Simulation summary

We ran r2SCAN on Sr2GeTcO6 (Fm-3m) and found that its calculated E$_g$^dir is 1.02 eV.
When PH2F3 (P1) is calculated with HSE06, the calculated E$_g$^dir is 8.05 eV.
We ran HSE06 on N3 Y1 Zn3 (#194) and found that its calculated E$_g$^dir is 1.77 eV, its ρ$_{calc}$ is 6.29 g/cm³ and its energy above the lowest-energy combination of other phases is 19 meV per atom.
We ran HSE06 on C2 K2 O6 Pb1 (#166) and found that its calculated E$_g$^dir is 4.81 eV.
When arsenious oxide (As$_2$O$_3$) (#5) is calculated with HSE06, the calculated E$_g$^dir is 5.01 eV. In experiments on As2O3 (monoclinic, P21/c), the band gap is 4.0 eV.
When LuSiSe3 (R-3) is calculated with HSE06, the calculated E$_g$^dir is 2.37 eV.
When F5 Rb1 Xe1 (#36) is calculated with HSE06, the calculated E$_g$^dir is 5.32 eV.
When F5 O2 P1 S1 (#1) is calculated with r2SCAN+D4, the calculated E$_g$^dir is 3.95 eV.
We ran HSE06 on Ag1 O2 Rb3 (#15) and found that its calculated E$_g$^dir is 2.50 eV.
We ran HSE06 on sodium azanide (NaNH$_2$) (#93) and found that its calculated E$_g$^dir is 3.48 eV.
When Ba1 O6 Sr1 Th2 (#146) is calculated with r2SCAN, the calculated E$_g$^dir is 4.32 eV.
When Au1 Ga1 Te2 (#72) is calculated with r2SCAN, the calculated E$_g$^dir is 0.40 eV.
When CdZn3Se4 (P-43m) is calculated with r2SCAN, the calculated E$_g$^dir is 1.57 eV. In the lab, CdZn3Se4 (alloy, F-43m) shows a band gap of 2.46 eV (film, 15 K, photoluminescence).
We ran HSE06 on O3 Sb1 Tl1 (#227) and found that its calculated E$_g$^dir is 1.36 eV.
When Ag3 Au2 In5 Se10 (#1) is calculated with HSE06, the calculated E$_g$^dir is 1.46 eV.
When Bi1 O8 Rb3 V2 (#164) is calculated with HSE06, the calculated E$_g$^dir is 4.64 eV.
We ran PBE0 on CsBiF6 (P3m1) and found that its calculated E$_g$^dir is 6.62 eV, its ρ$_{calc}$ is 3.83 g/cm³ and its energy above the lowest-energy combination of other phases is 12 meV per atom.
When Cs2 N2 S1 Zn3 (#2) is calculated with r2SCAN, the calculated E$_g$^dir is 1.25 eV.
When BaMgMnBi2 (Pnma) is calculated with r2SCAN, the calculated E$_g$^dir is 0.83 eV.
We ran HSE06 on O5 Sc2 Tc1 (#12) and found that its calculated E$_g$^dir is 3.26 eV and its ρ$_{calc}$ is 4.87 g/cm³.
When CuGaSiSe4 (I-4) is calculated with HSE06, the calculated E$_g$^dir is 2.69 eV.
We ran r2SCAN+rVV10 on β-zinc pyrovanadate and found that its calculated E$_g$^dir is 2.54 eV.
When Cu1 K3 S2 (#167) is calculated with HSEsol, the calculated E$_g$^dir is 3.40 eV, the ρ$_{calc}$ is 2.28 g/cm³ and the energy above the lowest-energy combination of other phases is -22 meV per atom.
When Bi5 Se12 Y3 (#8) is calculated with HSE06, the calculated E$_g$^dir is 1.85 eV.